Simulation summary

Formula & Space group & System & expt. & Method & Remark & Result \\
\hline
orthorhombic Ga₂BN₃ & #44 & at 10 GPa & - & BLYP & - & directionally averaged hole effective mass (harmonic mean) 0.532 m_0 \\
tetragonal Ni₄SnSb & #99 & - & - & SevenNet-l3i5 (machine-learned potential) & - & atomic volume 15 Å³ per atom \\
rhombohedral NiCdF₆ & #148 & uniaxial ε_[0001] = +2%, ε⊥ = 0 & - & HSE & - & calculated smallest valence-to-conduction band gap at the same k-point 3.828 eV; directionally averaged hole effective mass (harmonic mean) 3.480 m_0 \\
rhombohedral RaPtCl₆ & #166 & - & - & GGA-PBEsol & doubtful & conduction-band effective mass 0.54 m_0 \\
tetragonal UCu₂Ge₂ & #129 & - & UCu2Ge2 (I4/mmm): saturation moment per atom = 0.348 μB (single crystal, 2 K, SQUID magnetometry) & HSE & - & magnetic moment per atom 0.4 μB per atom \\
CrFeRhGe & F-43m & - & - & GGA-PBEsol & - & electronic density of states near the Fermi level (within about 0.2 eV) 1.084 states/eV per atom; mean carrier speed at the Fermi energy 1.411 10⁵ m/s; spin polarization near the Fermi level 97.78 %; maximum site-projected spin moment 2.175 μ_B \\
wolframite InTaO4 & P2/c & +2% biaxial strain in the (010) plane & unstrained InTaO4 (P2/c): volume = 11.98 Å³/atom (diffraction) & mBEEF & - & atomic volume 12 Å³ per atom \\
Cu3Au-type Ni₃Sn & - & under biaxial strain of -0.5% in the (001) plane & - & PBEsol+SOC & - & mean carrier speed at the Fermi energy 1.453 10⁵ m/s \\
monoclinic LaYRe₂CSi₂ & #8 & - & - & PET-OMat-S (machine-learned potential) & without LO-TO splitting & highest optical phonon frequency at Γ 816 1/cm \\
monoclinic Hf₂SnSe₄Te₂ & #12 & - & - & HSE06+D3(BJ) & doubtful: it includes the strain energy of another functional's geometry & formation energy from the elements -0.9 eV atom⁻¹ \\
trigonal Sr₃In₃Ge₂TaO₁₄ & #150 & - & - & HSE & doubtful & directionally averaged hole effective mass (harmonic mean) 5.393 m_0 \\
tetragonal MgNa₂SnS₄ & #82 & - & - & MGGAC & - & conduction-band effective mass 0.44 m_0 \\